Computed values

According to r²SCAN, barium zincate (BaZnO2) (Pnma) has an atomic volume of 15.8 Å³ per atom. In the lab, BaZnO2 (P3121) shows a volume of 17.00 Å³/atom (diffraction).

At the r²SCAN level, Lu2Pd2In (P4/mbm) shows an atomic volume of 20.8 Å³ per atom.

According to r²SCAN, Ba2CaGa (Cmmm) has an atomic volume of 44.7 Å³ per atom.

According to GGA-PBEsol, MoCrB (Fmmm) has an atomic volume of 10.7 Å³ per atom.